Task: estimate the HSE06 result for MgSnP in R-3m (remark: doubtful: it includes the strain energy of another functional's geometry).
Answer: energy of formation -0.36 eV/atom

Q: What does mBEEF give for CsRb3Pd2H8 in P-4?
A: The energy of formation is -0.39 eV/atom.

Q: What does PET-OMat-S (machine-learned potential) give for As3Ga6NPSb in No. 6?
A: The energy of formation is -0.21 eV/atom.

Task: estimate the LDA result for Al4Au3GaLa2 in No. 115 (remark: doubtful: it includes the strain energy of another functional's geometry).
Answer: energy of formation -0.79 eV/atom

Q: What does PBEsol give for Ir4RuSc6 in No. 71?
A: The energy of formation is -0.84 eV/atom.

Q: What does SOGGA give for NbPdTi2 in No. 123 (remark: doubtful: it includes the strain energy of another functional's geometry)?
A: The energy of formation is -0.33 eV/atom.

Task: estimate the PBEsol result for B8CaMg in No. 31.
Answer: energy of formation -0.23 eV/atom

Q: What does PBEsol give for Ge4La3Pd2 in No. 12?
A: The energy of formation is -0.93 eV/atom.

Task: estimate the PBEsol result for Ag3ICl2Br6 in C2/m.
Answer: energy of formation -0.30 eV/atom

Q: What does r2SCAN give for Co6FePd2 in No. 12?
A: The energy of formation is 0.02 eV/atom.

Task: estimate the MACE-MPA-0 (machine-learned potential) result for Ni2SSe3 in No. 12 (remark: doubtful: it includes the strain energy of another functional's geometry).
Answer: energy of formation -0.24 eV/atom

Q: What does r2SCAN give for As3B4Ge4PSi4 in No. 3?
A: The energy of formation is -0.04 eV/atom.

Q: What does N12 give for AsAuO4 in No. 15 (remark: doubtful: it relaxed to a cell whose proportions differ from the given one's by over 8%)?
A: The energy of formation is -0.72 eV/atom.

Task: estimate the SCAN result for padmaite (BiPdSe) (remark: doubtful: it includes the strain energy of another functional's geometry).
Answer: energy of formation -0.37 eV/atom

Task: estimate the MACE-MPA-0 (machine-learned potential) result for Sn2TiTe6 in P-31m (remark: doubtful: it includes the strain energy of another functional's geometry).
Answer: energy of formation -0.33 eV/atom

Q: What does revTPSS give for Mg2AlGaS5 in C2/m (remark: doubtful: it includes the strain energy of another functional's geometry)?
A: The energy of formation is -1.18 eV/atom.

Task: estimate the HSE06 result for ilmenite O3SnZn (remark: doubtful: it includes the strain energy of another functional's geometry).
Answer: energy of formation -1.60 eV/atom

Q: What does LDA give for a sheet of CuF12V2 in No. 2 (1 ML) (remark: doubtful: it includes the strain energy of another functional's geometry)?
A: The energy of formation is -2.74 eV/atom.

Task: estimate the HSE06+D3(BJ) result for S5Se5Sn3Zr2 in No. 8 (remark: doubtful: it includes the strain energy of another functional's geometry).
Answer: energy of formation -0.93 eV/atom

Q: What does LDA give for IrTi4Zr in No. 12 (remark: doubtful: it includes the strain energy of another functional's geometry)?
A: The energy of formation is -0.35 eV/atom.

Task: estimate the MACE-MPA-0 (machine-learned potential) result for Sr2LaSc3Sn2O12 in R3.
Answer: energy of formation -3.00 eV/atom

Task: estimate the MACE-MPA-0 (machine-learned potential) result for Ge2In3Mg3Ni in No. 189.
Answer: energy of formation -0.11 eV/atom

Q: What does HSE06 give for GeMn3 in No. 223 (remark: doubtful)?
A: The energy of formation is 0.05 eV/atom.

Q: What does HSE06+D3(BJ) give for a sheet of S5Se5Sn4Ti in No. 8 (1 ML) (remark: doubtful: it includes the strain energy of another functional's geometry)?
A: The energy of formation is -0.55 eV/atom.

Task: estimate the PBEsol result for Pb4S4SeSr4Te3 in No. 160.
Answer: energy of formation -1.21 eV/atom

Q: What does r2SCAN give for As2C2NbTi5 in No. 38?
A: The energy of formation is -1.01 eV/atom.

Q: What does r2SCAN+SOC give for Ru3PtAl4 in R-3m (remark: doubtful: it includes the strain energy of another functional's geometry)?
A: The energy of formation is -0.90 eV/atom.

Q: What does r2SCAN give for L10 AuCu?
A: The energy of formation is -0.05 eV/atom.
In the lab, AuCu (P4/mmm) shows a formation enthalpy of -18 kJ/mol, or -0.0932 eV per atom (at 320 K, by liquid tin solution calorimetry).

Task: estimate the PBEsol result for CaO4SrZn2 in No. 31.
Answer: energy of formation -2.20 eV/atom

Task: estimate the AM05 result for CrIn2O6Sc in No. 146.
Answer: energy of formation -2.20 eV/atom

Task: estimate the HSE06 result for Po2Rb3Se2Ta in No. 42.
Answer: energy of formation -0.98 eV/atom

Q: What does PBEsol give for BrClO8Sb4Yb2 in No. 139?
A: The energy of formation is -1.89 eV/atom.